DFT results

Formula	Symmetry	System	observed	Method	Remark	Result
orthorhombic Hf2 Lu1 O8 Ta1	No. 36	start: r²SCAN	-	G0W0@r²SCAN	-	smallest direct energy gap from single-shot GW with r²SCAN orbitals and eigenvalues 6.18 eV; r2SCAN-based G0W0 direct–fundamental gap difference 0.12 eV
rhombohedral Au1 P1 Si1	No. 160	-	-	r2SCAN	-	crystal density 6.98 g cm⁻³; formation energy with respect to competing phases -118 meV/atom; E_coh 4.06 eV/atom
perovskite-type YRh3B	Pm-3m	-	-	PBE	-	G-modulus 86.1 GPa; Young's modulus of elasticity 223 GPa
LiBa2Mg3	P63/mmc	-	-	r2SCAN	-	computed E_gap 0.00 eV
Pb3(CO3)2F2	C2	-	-	r2SCAN	-	clamped-ion dielectric permittivity ε(∞) 3.95
hexagonal Ag5 Eu1	No. 191	-	-	PBE	-	magnetization M 1.20 μB per atom
rhombohedral mercury selenide	No. 148	-	-	r2SCAN	-	magnetization M 0.00 μB per atom
trigonal Be2 Gd1 Sc1 Si2	No. 164	-	-	r2SCAN	-	magnetization M 1.27 μB per atom
BaSiOSe2	P212121	-	-	PBE	-	cell volume per atom 26.3 Å^3/atom
monoclinic K1 Li1 O5 Si2	No. 8	-	-	r2SCAN	-	crystal density 2.51 g cm⁻³; formation energy with respect to competing phases 142 meV/atom; E_coh 5.55 eV/atom
tetragonal Ga1 N4 Sb1 Zn2	No. 82	-	-	r²SCAN+D4	-	crystal density 6.38 g cm⁻³; formation energy with respect to competing phases 5 meV/atom
monoclinic Li3 N15 Na2	No. 12	-	-	r2SCAN	-	cell volume per atom 12.1 Å^3/atom
cubic Nb1 Rh1 Ti2	No. 225	-	-	r2SCAN	-	magnetization M 0.28 μB per atom
orthorhombic Cr1 F6 Ti1	No. 74	-	-	r²SCAN+U	-	computed E_gap 1.21 eV
tetragonal Sb1 Ti1 Zr1	No. 139	-	-	PBE	-	crystal density 6.97 g cm⁻³; formation energy with respect to competing phases -75 meV/atom; E_coh 5.36 eV/atom; N(E_F) 0.60 per eV per atom
monoclinic Br5 Fe3 O2	No. 5	-	-	r²SCAN+U+rVV10	-	magnetization M 0.00 μB per atom
hexagonal N2 Nb1 Ta1	No. 187	-	-	r2SCAN	-	crystal density 11.58 g cm⁻³; formation energy with respect to competing phases 8 meV/atom; E_coh 7.33 eV/atom; N(E_F) 0.04 per eV per atom
CsRbLu2O4	P63/mmc	-	-	HSE06	-	magnetization M 0.00 μB per atom
monoclinic Co1 F11 Na1 Zr2	No. 12	-	-	r²SCAN+U	-	formation energy -3.60 eV/atom
monoclinic Cl8 Mo1 Sb1	No. 3	-	-	r²SCAN+U+rVV10	-	cell volume per atom 25.6 Å^3/atom
TaMnP	Pnma	-	-	PBE	-	formation energy -0.78 eV/atom
1T-VSe2	P-3m1	-	-	r²SCAN+rVV10	the magnetic order is undecided	magnetization M 0.36 μB per atom
orthorhombic F3 Li1 Pr2 S2	No. 71	-	-	r2SCAN	-	crystal density 5.21 g cm⁻³; formation energy with respect to competing phases 108 meV/atom
BaSr4PbBi2	I-4m2	-	-	HSE06	-	computed E_gap 0.96 eV
cubic Cd2 Co1 O4	No. 227	-	-	r²SCAN+U	-	cell volume per atom 12.7 Å^3/atom
orthorhombic Pt3 Rb2 Te4	No. 69	-	-	r²SCAN+rVV10	-	formation energy -0.67 eV/atom
orthorhombic Al1 As1 Te1 Zn1	No. 31	-	-	HSE06 with spin-orbit coupling	-	HSE06 spin splitting at the conduction band minimum 0.000 meV; Rashba spin-orbit coupling parameter at the bottom of the conduction band in HSE06 0.00 eV Å; ΔE_valley (VBM, HSE06) 0.000 meV; E_g^dir − E_g (HSE06+SOC) 0.00 eV
HfTaV3W	P63mc	-	-	r2SCAN	-	compression modulus 201 GPa
Na3NCl6	P-1	-	-	r2SCAN	-	cell volume per atom 23.9 Å^3/atom
orthorhombic B2 Ga2 Na2 O7	No. 40	-	-	HSE06	-	computed E_gap 5.61 eV
cubic sodium hydride	No. 216	-	NaH (Fm-3m): volume 14.53 Å³/atom (diffraction)	PBE	-	cell volume per atom 17.8 Å^3/atom
FeMoF6	I4/m	-	-	r²SCAN with spin-orbit coupling in second variation	-	r2SCAN m_orb at the site with the largest local moment 0.025 μB